First-principles data

Compound  Space group  System  Theory  Remark  Work function Φ [eV]  experiment
PtZnSn2  P-3m1  (10-10) surface, 3.8 Å film  PBE  -  4.24  -
Rb3Bi  P63/mmc  (0001) surface, 17.4 Å film  optB86b-vdW  doubtful  2.38  -
VSi2  -  (0001) film, about 11 Å thick, with Nb for the outermost V  PBE  doubtful  3.76  -
Zr3Ti2C5  C2/m  (010) surface, 9.2 Å film  PBE  -  4.01  -
PdIr  R-3m  (10-11) surface, 9.4 Å film  r2SCAN  -  5.11  -
BaAgO2  -  (001)-oriented slab, about 9 Å thick (on the ordered crystal's own axes), with K for the outermost Ba  PBE  -  4.90  -
ScAuGe  P4/nmm  (100) surface, 7.1 Å film  PBE  -  3.75  -
CoNiSi  Pnma  (010) surface, 3.6 Å film  PBEsol  -  4.71  -
Ti2GaAl  Pmmm  (110) surface, 9.3 Å film  r2SCAN  -  4.34  -
rock-salt lutetium monobismuthide  Fm-3m  (001) surface, 9.3 Å film  PBE  doubtful  3.77  -
Td-tungsten(IV) telluride  -  atomically thin sheet, 2 layers  PBE  -  4.29  WTe2 (Pmn21): work function = 4.9 eV ((001) face, laser ARPES)
MoWSeTe3  -  sheet  LDA  doubtful  4.70  -
Si2GeSn  Cm  (010) surface, 7.7 Å film  revPBE  -  4.26  -
TiMoCu2  Pmn21  (100) surface, 6.6 Å film  PBE  -  4.50  -
VMoN2  P-3m1  (10-10) surface, 4.9 Å film  LDA  -  4.67  -
TiMoTe4  C2/m  atomically thin sheet, 2 layers  LDA  -  5.31  -
YN  -  (001) film, about 12 Å thick, with Lu for the outermost Y  LDA  -  3.85  -
SiSSe  P3m1  atomically thin sheet, 5 layers  PBEsol+D3(BJ)  doubtful  5.87  -
bcc Fe  Im-3m  (111) surface, 7.2 Å film  AM05  -  3.60  work function = 4.81 eV ((111) face)
TaVC  P3m1  (11-20) surface, 6.1 Å film  r2SCAN  -  3.59  -
WMoSi4  P4/mmm  (110) surface, 6.8 Å film  PBEsol  -  4.35  -
Au2CuSn  P4mm  (110) surface, 5.0 Å film  r2SCAN  -  4.73  -
delta′-niobium(III) nitride  -  (10-10) surface, 7.7 Å film  PBEsol  -  3.66  NbN (phase not stated): work function = 3.92 eV
ZrTiNbN3  Imm2  (010) surface, 8.8 Å film  rev-vdW-DF2  -  2.88  -
BaTaS3  P63/mmc  (10-10) surface, 6.0 Å film  PBE  -  2.88  -
HfNi2Si2  I4/mmm  (100) surface, 3.7 Å film  PBEsol  -  4.48  -
CoPtSi2  Pmc21  (010) surface, 17.7 Å film  PBEsol  -  4.79  -
SrAlGe  P-6m2  (11-20) surface, 8.7 Å film  PBE  -  3.73  -
RhCo  P-6m2  (11-20) surface, 5.3 Å film  PBE  -  4.52  -
CdI2-type iridium ditelluride  -  atomically thin sheet, 3 layers  PBE+D3(BJ)  -  4.88  IrTe2 (P-3m1): work function = 5.3 eV (single crystal, (001) face, 298 K, photoemission secondary-electron edge)
Pt2Mo-type VNi2  Immm  (110) surface, 10.2 Å film  PBEsol  -  4.99  -
PdNiGe  Amm2  (010) surface, 5.5 Å film  PBE  -  4.61  -